[DFT-PBE] Ga3PAsSb in P3m1: a-axis lattice constant = 4.120 Å, unit cell dimension c = 10.10 Å, ρ = 4.885 g/cc, mean nearest-neighbor separation = 2.468 Å, minimum atomic pair distance r_min = 2.393 Å
[PBE+D3(BJ)] GeS2 in P42/nmc: a-axis lattice constant = 3.482 Å, unit cell dimension c = 10.81 Å, ρ = 3.464 g/cc, mean nearest-neighbor separation = 2.248 Å, average interlayer spacing = 5.405 Å; vs experiment: a = 3.469, c = 10.975 Å (powder, Rietveld refinement); GeS2 (orthorhombic, Fdd2): density 2.94 g/cm³ (single crystal)
[DFT-PBEsol] SiGe3 in Imm2, No. 44: a-axis lattice constant = 3.960 Å, lattice parameter b = 13.06 Å, unit cell dimension c = 6.848 Å, ρ = 4.612 g/cc, mean nearest-neighbor separation = 2.406 Å, smallest separation between two non-hydrogen atoms = 2.398 Å
[DFT-PBE] elemental sulfur in P3_121, No. 152: a-axis lattice constant = 5.091 Å, unit cell dimension c = 4.423 Å
[DFT-PBEsol] Ta2W3CN4 in P-6m2, S substituting for C, 1 in 4: a-axis lattice constant = 2.915 Å, unit cell dimension c = 14.42 Å, mean distance between the dopant and its 6 nearest neighbours = 2.319 Å, volume change per atom = 1.608 %
[DFT-PBE] SnSi3Ge4 in R3m: a-axis lattice constant = 4.062 Å, unit cell dimension c = 39.96 Å
[DFT (LDA)] Ca2Au2Pb in P4/mbm: a-axis lattice constant = 7.833 Å, unit cell dimension c = 3.803 Å, ρ = 9.699 g/cc, mean nearest-neighbor separation = 2.899 Å, minimum atomic pair distance r_min = 2.760 Å; vs experiment: a = 8.038, c = 3.825 Å (293 K, diffraction)
[PBE+D3(BJ)] tsumoite (bismuth monotelluride): a-axis lattice constant = 4.423 Å, unit cell dimension c = 23.76 Å; vs experiment: a = 6.47 Å (298 K)
[DFT-r2SCAN] WMo2 in P-3m1: a-axis lattice constant = 4.471 Å, unit cell dimension c = 2.737 Å, ρ = 13.16 g/cc, mean nearest-neighbor separation = 2.735 Å, minimum atomic pair distance r_min = 2.734 Å
[DFT-PBE] WZ gallium monoarsenide: a-axis lattice constant = 4.050 Å, unit cell dimension c = 6.672 Å, ρ = 5.069 g/cc, mean nearest-neighbor separation = 2.484 Å, minimum atomic pair distance r_min = 2.484 Å; vs experiment: a = 3.989, c = 6.564 Å (powder); GaAs (cubic, F-43m): density 5.32 g/cm³ (298 K)
[DFT-PBE] ZrHf3O8 in P1, No. 1: a-axis lattice constant = 5.076 Å, lattice parameter b = 5.108 Å, unit cell dimension c = 5.301 Å
[r²SCAN+D3(BJ)] Pt3SSe5 in Cm, No. 8, P substitutional on Se (PSe) (site 5 of 5), 1-in-15 replacement: a-axis lattice constant = 11.96 Å, lattice parameter b = 3.704 Å, unit cell dimension c = 8.177 Å, mean distance between the dopant and its 3 nearest neighbours = 2.398 Å, volume change per atom = -3.648 %